DFT results

HISS run on Ag1 As1 Cu1 O4 (I-4, No. 82) (remark: doubtful: it relaxed to a cell whose proportions differ from the given one's by over 8%) finished: calculated electronic band gap = 3.87 eV
evGW0@r2SCAN run on o-P2O5 finished: calculated electronic band gap = 9.61 eV; vs measured: P2O5 (amorphous): optical gap 8.6 eV (UV absorption edge)
HSE06 run on ordered GeSe0.75S0.25 (Pm, No. 6) finished: calculated electronic band gap = 1.49 eV; vs measured: GeSe0.75S0.25 (alloy, Pnma): band gap 1.27 eV (nanostructure, diffuse reflectance)
SOGGA run on La1 O4 Sr1 (Cm, No. 8), biaxially strained by +2.25% in the (100) plane, cell otherwise fixed finished: calculated electronic band gap = 0.00 eV
DD-RSH-CAM run on O2 Se1 (C2/c, No. 15) finished: calculated electronic band gap = 4.66 eV
TASK run on Ag2 Pb1 S2 Te2 Zn1 (Fmm2, No. 42) finished: calculated electronic band gap = 0.00 eV
HISS run on I6 K2 La1 Tl1 (R3, No. 146), fixed K2YTlI6 cell finished: calculated electronic band gap = 4.14 eV
PBEsol run on Cd2SSe (I41/amd), +1.5% biaxial strain in the (001) plane finished: calculated electronic band gap = 0.00 eV
WC run on Ca2PdAu (Fm-3m), +0.5% biaxial strain in the (110) plane finished: calculated electronic band gap = 0.00 eV
WC run on ordered Ag2CdSiSe0.5S3.5 (Pm, No. 6) finished: calculated electronic band gap = 0.72 eV
LDA run on Bi2 Ca1 O6 Zr1 (R3, No. 146), at 3 GPa finished: calculated electronic band gap = 3.09 eV
MN12-L run on Al1 Nb1 Rh2 (P4/mmm, No. 123) finished: calculated electronic band gap = 0.00 eV
HISS run on BaPdGe3 (I4mm) finished: calculated electronic band gap = 0.00 eV
HSE06 run on Nb1 W1 (Fd-3m, No. 227) finished: calculated electronic band gap = 0.00 eV
HSE06 run on Mo5 Sc1 (C2/m, No. 12), (001) in-plane biaxial strain of +1.5% finished: calculated electronic band gap = 0.00 eV
r2SCAN run on Ga2 Ge1 N4 Zn1 (I-42m, No. 121) finished: calculated electronic band gap = 2.06 eV; vs measured: Ga2 Ge1 N4 Zn1 (alloy, P63mc): band gap 3.02 eV